Simulation summary

Task: estimate the DFT (PBEsol) result for monoclinic AlAsInSb (Pm) (+1.5% strain applied along the [100] axis).
Answer: V/N 29 Å³/atom

Task: estimate the rev-vdW-DF2 result for hexagonal CuPd2Sn (P-6m2).
Answer: E_form -0.1 eV atom⁻¹

Task: estimate the DFT (PBEsol) result for β-Si3N4 (P63/m) (started as P63).
Answer: calculated direct gap E_g,dir 4.380 eV
Experiment gives Si3N4 (c (cubic), Fd-3m) a band gap of 4.8 eV.

Q: What does r2SCAN meta-GGA give for tetragonal AlCuNiRu (P4mm) (remark: doubtful: it includes the strain energy of another functional's geometry)?
A: The E_form is -0.2 eV atom⁻¹.

Task: estimate the DFT (PBEsol) result for tetragonal HfO8TaZr2 (P-4m2) (under biaxial strain of -3% in the (100) plane) (remark: doubtful).
Answer: DOS within ~0.4 eV of E_F 0.292 states/eV per atom

Q: What does HSE06@PBE give for YBiTe3 (R3m) (+1.6% biaxial strain in the (0001) plane)?
A: The calculated direct gap E_g,dir is 1.124 eV.

Task: estimate the DFT (PBE) result for tetragonal ordered Ga0.8Al0.2Sb (I-4m2).
Answer: G_VRH 28.88 GPa, VRH Young's modulus 71.43 GPa, second-order elastic constant C11 88.26 GPa, second-order elastic constant C12 15.99 GPa, second-order elastic constant C13 31.52 GPa and second-order elastic constant C33 72.54 GPa

Q: What does r2SCAN meta-GGA give for rhombohedral HK2N (R3m)?
A: The calculated VBM–CBM gap is 0.9 eV.

Task: estimate the DFT (PBE) result for trigonal Al3NSb2 (P3m1) (under biaxial strain of -3.6% in the (0001) plane) (remark: doubtful).
Answer: DOS at the Fermi level 0.422 states/eV per atom and strain-induced change in total energy 15.43 meV/atom

Q: What does r2SCAN meta-GGA give for HfRuSe4 (P4/mmm) (remark: doubtful: it includes the strain energy of another functional's geometry)?
A: The E_form is -0.5 eV atom⁻¹.

Q: What does PBE+D3(BJ) give for monoclinic Hf2ReS5Se3W (Pm)?
A: The V/N is 20 Å³/atom.

Task: estimate the PBE+U result for orthorhombic CrHfMn2O6 (Pmm2).
Answer: total magnetic moment per atom 0.0 Bohr magnetons per atom

Task: estimate the DFT (PBE) result for hexagonal Co9IrRh2 (P-62m) (under biaxial strain of +0.75% in the (0001) plane) (remark: doubtful: the average over energy may be far from the value at the Fermi level itself, and can even change the other way).
Answer: DOS within ~0.4 eV of E_F 1.137 states/eV per atom

Q: What does DFT-LDA give for trigonal Al2GaInO6 (P-3m1) (+0.75% strain applied along the [0001] axis)?
A: The unit cell dimension a is 3.133 Å, the c-axis lattice parameter is 11.82 Å, the calculated density is 5.529 g/cm3, the mean nearest-neighbour distance is 1.904 Å, the shortest Ga–neighbor distance in the first coordination shell is 2.047 Å and the maximum distance from Ga to its first-shell neighbors is 2.047 Å.

Q: What does PET-MAD-S 1.6 (machine-learned potential) give for rock salt silver(I) chloride (remark: without LO-TO splitting)?
A: The highest-frequency Γ mode without LO–TO splitting is 118 1/cm.
Measurements on AgCl (Fm-3m) find a highest zone-centre phonon of 119 cm⁻¹ (25 K, far-infrared reflection).

Task: estimate the DFT (PBE) result for CaCN2 (R-3m) (-2.4% uniaxial strain along [11-20]).
Answer: hole effective mass m_h* harmonically averaged over directions 0.864 m₀, strain-induced change in total energy 2.208 meV/atom and axial stress under uniaxial loading (tensile positive) -1.930 GPa

Q: What does DFT (PBE) give for AlIn3PAs3 (Pm) (at 1.5 GPa)?
A: The V/N is 26 Å³/atom.

Task: estimate the AM05 result for rhombohedral MnSSeZn (R3m) (remark: not the ground state).
Answer: E_form -0.4 eV atom⁻¹

Q: What does PBE+D3(BJ) give for rhombohedral indium(III) fluoride (R-3c) (R32 starting configuration)?
A: The calculated direct gap E_g,dir is 4.356 eV.
In the lab, it shows a band gap of 8.2 eV.

Task: estimate the r2SCAN+rVV10 result for monoclinic GePd2Pt2Si3 (Pm).
Answer: DOS within ~0.2 eV of E_F 0.229 states/eV per atom

Q: What does PET-OMAD-S (machine-learned potential) give for LiInO2 (I41/amd) (+2% uniaxial strain along [001])?
A: The frequency of the lowest Γ-point optical mode (negative values denote imaginary frequencies) is 126.8 1/cm.

Q: What does DFT (PBEsol) give for orthorhombic Al2As2Ga2PSb (Fmm2)?
A: The V/N is 24 Å³/atom.

Q: What does SevenNet-l3i5 (machine-learned potential) give for orthorhombic B2CoMn (Pmn2_1)?
A: The bulk elastic modulus is 270 GPa.

Task: estimate the DFT (PBEsol) result for tetragonal Se10Ta3V (P-4).
Answer: V/N 25 Å³/atom